Computed values

PET-MAD-S 1.6+D3(BJ) (machine-learned potential) run on InGa2Al3N6 in P3m1, -3% uniaxial strain along [0001], other dimensions held finished: energy relative to the unstrained cell = 11.88 meV/atom, uniaxial stress, positive in tension = -11.21 GPa
DFT (PBE) run on w-BN in P63mc, +2.4% uniaxial strain along [1-100] finished: calculated band gap = 5.19 eV [measured: unstrained BN (P63/mmc): optical gap 5.96 eV (luminescence excitation)]
DFT (PBEsol) run on O3SbTi in Pm-3m, No. 221, at 4 GPa finished: lattice constant a = 3.871 Å, density = 6.228 g/cm³, mean distance to the nearest neighbour = 2.096 Å, mean distance from the Sb site to its 12 nearest neighbours = 2.738 Å
MACE-MPA-0 (machine-learned potential) run on AuCs2GaI6 in P4/mmm, No. 123 finished: lowest optical phonon at the zone centre (negative if imaginary) = -69.22 cm⁻¹
HSE06 hybrid DFT run on Ba2CaWO6 in I4/m finished: calculated band gap = 4.26 eV [measured: optical gap 3.6 eV (at room temperature, from the onset of optical absorption)]
SevenNet-l3i5 (machine-learned potential) run on Br3Cl3OsTl2 in Fmm2, No. 42 finished: volume = 30.5 Å³/atom
PBE0@PBE run on HfN4Si2 in Cc, No. 9 finished: calculated band gap = 3.86 eV
DFT (PBEsol) run on BaHfO6Ti2 in P4/mmm, No. 123 finished: density of states within about 0.2 eV of the Fermi level = 0.458 states/eV per atom
r2SCAN meta-GGA run on layered perovskite distrontium titanate, -1% uniaxial strain along [100] finished: lattice constant c = 12.65 Å, density = 5.012 g/cm³, mean distance to the nearest neighbour = 2.110 Å, shortest distance from O to its first shell of neighbours = 1.928 Å, longest distance from O to its first shell of neighbours = 1.996 Å, mean transverse strain = 0.231 % [measured: unstrained Sr2TiO4 (I4/mmm): density 4.7 g/cm³; unstrained Sr2TiO4 (tetragonal layered perovskite, I4/mmm): a = 3.876, c = 12.561 Å (powder, from SrCO3 + TiO(OH)2, annealed 1100 C, X-ray diffraction)]
DFT-LDA run on BaGe2Zr in Pmn21, No. 31, +1% uniaxial strain along [010] finished: lattice constant a = 3.865 Å, lattice constant b = 8.752 Å, lattice constant c = 5.482 Å, density = 6.695 g/cm³, mean distance to the nearest neighbour = 2.761 Å, shortest distance from Ge to its first shell of neighbours = 2.593 Å
MACE-MPA-0 (machine-learned potential) run on CSi2 in P3m1 finished: volume = 12.4 Å³/atom
PBE+D4 run on InGa3Se2S2 in P3m1, at 3 GPa finished: electron effective mass = 0.13 m_e
DFT (PBEsol) run on LiSbSe2, ultrathin sheet (remark: without LO-TO splitting) finished: highest zone-center phonon = 277 cm-1
AM05 run on Ca3Cl3P in Pm-3m, No. 221 finished: volume = 25.7 Å³/atom [measured: volume 26.22 Å³/atom (diffraction)]
rSCAN run on BaHf2O6Sr in Amm2, No. 38 finished: formation energy = -3.75 eV/atom
DFT (PBE) run on FeS4Ta in Cmmm, No. 65, +1% biaxial strain in the (001) plane, other dimensions held finished: magnetic moment = 0.00 μB/atom
PW91 run on Ti3VC2N2 in Cm, -3.6% biaxial strain in the (001) plane, other dimensions held finished: density of states within about 0.2 eV of the Fermi level = 0.404 states/eV per atom, energy relative to the unstrained cell = 58.64 meV/atom, mean in-plane stress, positive in tension = -29.60 GPa
DFT (PBEsol) run on MoN2Nb in Cm, No. 8, +2% biaxial strain in the (001) plane, other dimensions held finished: mean distance to the nearest neighbour = 2.193 Å, shortest distance from Nb to its first shell of neighbours = 2.186 Å, longest distance from Nb to its first shell of neighbours = 2.251 Å
PET-OMat-S (machine-learned potential) run on CHf6N5 in P-3m1, No. 164, -0.5% uniaxial strain along [1-100] finished: volume = 11.8 Å³/atom
DFT-LDA run on MnTi2O4 in Fd-3m finished: magnetic moment = 0.55 μB/atom
PBE+D3(BJ) run on AlB3N4 in P-6m2, No. 187 (remark: doubtful) finished: formation energy = -0.60 eV/atom
DFT (PBEsol) run on Ge4Si3Sn in P-43m, No. 215, -1% biaxial strain in the (001) plane finished: energy relative to the unstrained cell = 2.008 meV/atom, mean in-plane stress, positive in tension = -1.333 GPa
DFT (PBE) run on CoCuGe2Mn2 in P-6m2, No. 187, +0.8% uniaxial strain along [1-100] finished: volume = 12.9 Å³/atom
r2SCAN meta-GGA run on CGe5Hf2Si4 in P3m1, No. 156 finished: volume = 19.0 Å³/atom